{"formula": "(CO2)(Cl2)", "sg": "C2/m", "xc": "r2SCAN+D4", "V/N [Å³/atom]": 20.4}
{"formula": "costibite cobalt antimony sulfide", "xc": "DFT (PBE)", "V/N [Å³/atom]": 17.2, "expt.": "volume = 17.15 Å³/atom (diffraction)"}